Q: What does rVV10 give for Ga3TeSe2 (Cm) (+1% biaxial strain in the (001) plane)?
A: The lowest optical phonon at the zone centre (negative if imaginary) is 46.10 cm⁻¹.

Q: What does PBEsol give for LiCu2VS3Se (Cm)?
A: The shear modulus (Hill average) is 13.50 GPa, the Young's modulus (Hill average) is 34.85 GPa, the highest zone-centre vibration of the computed cell is 469.9 cm⁻¹, the energy of mixing from Cu3VS3Se and Li3VS3Se in the R3m structure is -5.184 meV/atom, the Poisson's ratio (Hill average) is 0.290 and the longitudinal speed of sound in a polycrystal is 3.604 km/s.

Q: What does PBEsol give for In2Ti2O7 (C2/m)?
A: The static dielectric constant is 14.0.

Q: What does r2SCAN give for Ru5PtAl6 (C2/m)?
A: The density of states within about 0.4 eV of the Fermi level is 0.602 states/eV per atom, the highest zone-centre vibration of the computed cell is 356.2 cm⁻¹ and the energy of mixing from RuAl and PtAl in the Pm-3m structure is -76.61 meV/atom.

Task: estimate the PBEsol result for TaNbCu2Si4 (P4mm).
Answer: resistivity at 300 K 28.5 μΩ cm

Experimentally, In0.5Al0.5P (zincblende random alloy, F-43m) has a smallest direct gap of 2.6 eV (film, low-temperature optical absorption).
Task: estimate the DD-RSH-CAM result for InAlP2 (P3m1) (+1.5% biaxial strain in the (0001) plane).
Answer: computed smallest direct gap 2.242 eV

Q: What does HSE06 give for CoGa2Al6 (P-62m) (remark: doubtful: it includes the strain energy of another functional's geometry)?
A: The formation energy is -0.12 eV/atom.

Task: estimate the SevenNet-l3i5 (machine-learned potential) result for V2Al3 (C2/m) (remark: doubtful: it relaxed to a cell whose proportions differ from the given one's by over 8%).
Answer: formation energy -0.28 eV/atom

Task: estimate the optB88-vdW result for TiRh3 (R-3m).
Answer: density of states within about 0.4 eV of the Fermi level 0.903 states/eV per atom

Task: estimate the PBEsol0 result for Li2NaTaS4 (P-42m).
Answer: computed band gap 4.83 eV

Task: estimate the r2SCAN result for Li2BaTiO4 (I-42m).
Answer: lattice constant a 5.439 Å, lattice constant c 7.185 Å, density 4.110 g/cm³, mean distance to the nearest neighbour 1.994 Å, shortest distance from O to its first shell of neighbours 1.826 Å and longest distance from O to its first shell of neighbours 1.826 Å

Task: estimate the AM05 result for AlSb (+1.5% biaxial strain in the (110) plane).
Answer: energy relative to the unstrained cell 4.395 meV/atom and mean in-plane stress, positive in tension 1.577 GPa